r²SCAN+U run on Ni4V9O27 in P1 finished: formation energy = -2.07 eV per atom
r²SCAN run on Co9 Ga1 Ta2 in P-3m1, #164 finished: largest atomic moment = 1.54 μB, magnetisation = 0.65 T, size of the spin polarisation at Fermi level = 81 %, lead of parallel spins over the best other order = 11.4 meV per magnetic atom
r²SCAN+U run on LiHgVO4 in Imma finished: net magnetic moment = 0.00 μB per atom
r²SCAN+rVV10 run on Cl2 F3 H1 O1 Sn2 in P1, #1 finished: formation energy = -1.87 eV per atom
G0W0 with spin-orbit coupling run on As1 In3 Se6 in P-1, #2 finished: calculated band gap = 1.54 eV
r²SCAN run on Mg3Al2P4 in P-42m finished: bulk modulus = 70 GPa
r²SCAN run on Ag1 Ba1 Li1 S4 Si1 in I-4, #82 finished: volume = 22.5 Å³ per atom
r²SCAN run on Ag2 Cu1 S4 Ta1 in P-42m, #111 finished: net magnetic moment = 0.00 μB per atom
r²SCAN run on B4 Hf1 Pb1 Ta2 V1 in Immm, #71 finished: density = 11.83 g/cm³, energy above competing phases = 94 meV/atom, cohesive energy = 6.78 eV/atom, states at Fermi level = 0.28 per eV per atom
r²SCAN run on LuScAs2 in I41/amd, (001) surface finished: surface energy = 0.77 J/m²
r²SCAN run on Al3 Er1 Pt2(11-21) surface in P6/mmm, #191 finished: surface energy = 1.68 J/m²
r²SCAN run on Bi2 O12 Sn1 Sr5 in P2_1/c, #14 finished: bulk modulus = 118 GPa
r²SCAN run on ScNbN in P4/nmm finished: calculated band gap = 0.00 eV
DD-RSH-CAM run on Cs2LiSiSe in P-42m finished: calculated band gap by DD-RSH-CAM = 2.64 eV
HSE06 run on CaAcAlHfO6 in Pc finished: calculated band gap = 6.55 eV
r²SCAN run on Fe1 Ni1 P1(100) surface in Pnma, #62, slab: large finished: adsorption energy of F by r2SCAN = -1.10 eV
r²SCANh run on H1 Mg16 N23 Sb8 in P1, #1 finished: calculated band gap = 2.21 eV
r²SCAN run on K1 Pt4 Si4(310) surface in I422, #97 finished: work function = 3.98 eV
r²SCAN run on Sc8Se3S4 in C2/m, (010) surface finished: surface energy = 0.62 J/m²
r²SCAN run on TiTaFeCoAs2 in Pmm2, (031) surface, no spin (remark: may be polar) finished: surface energy = 2.19 J/m²
r²SCAN run on MgNi2Bi in Fm-3m finished: density = 9.34 g/cm³, energy above competing phases = 206 meV/atom, cohesive energy = 3.28 eV/atom, states at Fermi level = 0.44 per eV per atom
r²SCAN run on K1 O6 Ru2 Ti1 in Cmcm, #63 finished: shear modulus = 30 GPa, Young's modulus = 77 GPa
HSE06+D3 run on C18 Ge1 Si17 in Pm, #6 finished: density = 3.49 g/cm³
r²SCAN+rVV10 run on Sn7H in P-3m1 finished: depth of a free layer's highest filled level below the vacuum's = 4.51 eV, step in the vacuum level across a free layer = 0.00 eV, calculated excess of a free layer's band gap over the crystal's = 0.00 eV, net moment of a free layer = 0 μB per nm², exfoliation energy = 20.8 meV/Å²
r²SCAN run on Al4 Ba1 C1 Mg1 Se6(211) surface in F-43m, #216 finished: surface energy = 0.81 J/m²
r²SCAN+rVV10 run on BiAlSe3 in Ama2 finished: density = 5.38 g/cm³, energy above competing phases = 32 meV/atom, cohesive energy = 3.56 eV/atom
HSEsol run on Mg2SiO4 in Fd-3m finished: volume = 9.2 Å³ per atom [observed: volume = 9.36 Å³/atom (diffraction)]
DD-RSH-CAM with spin-orbit coupling run on In2 N7 P3 in P-42_1m, #113 finished: calculated band gap = 3.40 eV
HSE06 (on a learned potential's structures, which DFT didn't relax again where its forces were small, with any size correction from that potential's own relaxations, and in HSE06's lattice) run on MgNi7Ge4O16 in R-3m, ion: O, by: vacancy, directions: 3 (remark: here with no correction for the supercell's size) finished: migration barrier for O by vacancies in all three directions, by HSE06 = 1.39 eV
r²SCAN run on Be1 In2 O4 in Pnma, #62 finished: bulk modulus = 163 GPa
r²SCAN+rVV10 run on Ba3 Bi1 O5 in P2_1/c, #14 finished: volume = 19.4 Å³ per atom
r²SCAN run on zinc silicate (Zn2SiO4) in I-42d, #122, (110) surface finished: ionization potential = 7.94 eV